Simulation summary

* trigonal scandium indium nitride ScInN₂ (P3m1): PET-OMAD-S+D3(BJ) (machine-learned potential) bulk modulus K 144 GPa
* hexagonal GeSi (P6₃mc), (0001) in-plane biaxial strain of -1.5%: LDA total energy per atom referenced to zero strain 6.509 meV/atom, average in-plane stress (σxx + σyy)/2 (tensile > 0) -3.430 GPa
* orthorhombic intermetallic Fe₃Co₂Ni (Cmmm): PBEsol average volume per atom 10.9 Å3/atom
* cubic antiperovskite Ca₃OPb: rSCAN average volume per atom 22.8 Å3/atom [measured: volume = 22.77 Å³/atom (diffraction)]
* BaSrTi2O6 (P4/mmm), at 3 GPa: PBE unit cell dimension a 5.608 angstrom, c-axis lattice parameter 3.960 angstrom, crystallographic density Dx 5.556 g/cm^3, mean nearest-neighbour (NN) spacing 2.144 angstrom, shortest Ti–neighbor distance in the first coordination shell 1.980 angstrom, longest Ti–neighbour distance in the first coordination sphere 1.983 angstrom
* monoclinic scandium copper indium oxide ScCu₃In₂O₆ (C2/m), (001) in-plane biaxial strain of +1.2%: PBEsol longest Cu–neighbour distance in the first coordination sphere 1.824 angstrom, perpendicular strain ε⊥ along the (001) normal -0.767 %
* trigonal Hf₂S₃Se (P3m1): LDA calculated band gap 0.30 eV
* monoclinic GeMo₂Si₃Zr₂ (Pm): r²SCAN+SOC calculated band gap 0.00 eV
* hexagonal intermetallic Mn₃Sn (P6₃/mmc), ε_biax = +1.6% in the (0001) plane, all other strains zero: PBEsol (remark: doubtful) D(E) averaged from about 0.2 eV below to about 0.2 eV above EF 0.972 states/eV per atom, DOS spin polarization near EF 10.48 %
* tetragonal cesium mercury bromide CsHgBr₃ (I4/mcm), at 0.5 GPa: PBE average volume per atom 35.8 Å3/atom [measured: CsHgBr3 (P32) at ambient pressure: volume = 37.04 Å³/atom (296 K, diffraction)]
* β-Pt₂Si, (0001) in-plane biaxial strain of +2.4%: PW91 D(E) averaged from about 0.2 eV below to about 0.2 eV above EF 0.201 states/eV per atom, total energy per atom referenced to zero strain 8.501 meV/atom, average in-plane stress (σxx + σyy)/2 (tensile > 0) 3.953 GPa
* trigonal gallium aluminum nitride GaAl₅N₆ (P31m), (112̄0) in-plane biaxial strain of +2%: HSE06@PBE calculated band gap 4.65 eV
* monoclinic Cd₄O₈SiSn (P2/m): MACE-MPA-0 (machine-learned potential) shear modulus (VRH average) 45.42 GPa, E_Hill 122.9 GPa, VRH Poisson's ratio 0.353, longitudinal wave velocity of the polycrystalline aggregate 5.348 km/s, transverse elastic wave velocity in the polycrystal 2.550 km/s, θD from elastic constants 369.9 K
* Zn6SeS2Te3 (P31m): Stillinger-Weber (force field) average volume per atom 24.7 Å3/atom
* InAl3 (Cmmm): PBEsol lowest zone-centre optic mode frequency (negative when imaginary) 40.51 cm-1
* hexagonal tantalum vanadium nitride TaVN₂ (P6̄), under uniaxial strain of +1.5% in the [11̄00] direction, other dimensions fixed: PBE D(E) averaged from about 0.4 eV below to about 0.4 eV above EF 0.252 states/eV per atom, total energy per atom referenced to zero strain 3.450 meV/atom, tension-positive uniaxial stress 7.108 GPa
* CsCl-type AlSb: LDA average volume per atom 21.2 Å3/atom [measured: AlSb (F-43m): volume = 28.86 Å³/atom (diffraction)]
* Mg2CdPI2Cl (P4/mmm), -2% uniaxial strain along [001]: PET-OMAD-S (machine-learned potential) total energy per atom referenced to zero strain 3.082 meV/atom, tension-positive uniaxial stress -2.023 GPa
* CdI2-type Br₂Fe, -2% uniaxial deformation along [112̄0]: rev-vdW-DF2 net magnetic moment μ 1.33 Bohr magnetons per atom [measured: unstrained Br2Fe (P-3m1): saturation moment per atom = 1.416 μB (in a saturating field, 4.2 K, magnetization above the metamagnetic transition at 3.15 T)]
* hexagonal Sn (P6₃/mmc): PBE (remark: doubtful) D(E) averaged from about 0.2 eV below to about 0.2 eV above EF 0.058 states/eV per atom
* rhombohedral indium sulfide InS (R3m): PET-OMat-S+D3(BJ) (machine-learned potential) average volume per atom 26.2 Å3/atom [measured: InS (Pnnm): volume = 23.29 Å³/atom (diffraction)]
* NbSSe (P-6m2), +3% uniaxial strain along [0001]: PBEsol (remark: doubtful) D(E) averaged from about 0.4 eV below to about 0.4 eV above EF 0.695 states/eV per atom
* KNaCr2Se4 (C2/m), spins ferromagnetic: vdW-DF-cx largest atomic spin magnetic moment 3.228 μ_B
* Cd4S2SeTe (P3m1): SevenNet-0+D3(BJ) (machine-learned potential) enthalpy of formation -0.55 eV atom⁻¹
* ScYAlN3 (P3m1): LDA average volume per atom 11.0 Å3/atom
* monoclinic CO₄Sn (P2): WC calculated band gap 1.71 eV
* orthorhombic tantalum niobium antimonide TaNbSb₂ (Imm2): SevenNet-l3i5 (machine-learned potential) (remark: doubtful: it relaxed to a cell whose proportions differ from the given one's by over 8%) average volume per atom 21.3 Å3/atom
* monoclinic lead chromium fluoride PbCrF₅ (P2₁/c): PBE+U average volume per atom 16.7 Å3/atom
* rhombohedral tantalum niobium vanadium carbide Ta₂NbVC₃ (R3m): PBEsol average volume per atom 11.6 Å3/atom
* trigonal zirconium tin telluride ZrSnTe₄ (P3̄m1): r²SCAN+D3(BJ) crystallographic density Dx 6.251 g/cm^3, mean nearest-neighbour (NN) spacing 2.923 angstrom, unit cell dimension a 4.050 angstrom, c-axis lattice parameter 13.47 angstrom, mean distance d_avg of the 3 nearest atoms from the Te site 2.923 angstrom
* NiAs-type BiPt (P6₃/mmc): r²SCAN average volume per atom 23.0 Å3/atom [measured: volume = 22.13 Å³/atom (diffraction)]
* PtPdGe (I-4m2): PBEsol D(E) averaged from about 0.2 eV below to about 0.2 eV above EF 0.276 states/eV per atom, average vF 9.796 10⁵ m/s, ħω_p (directional average) 6.787 eV, Drude plasma frequency for light polarized in the basal plane 5.543 eV, Drude plasma frequency for light polarized along c 8.761 eV, ⟨ρλ⟩ (orientational average) 11.26 10⁻¹⁶ Ω m²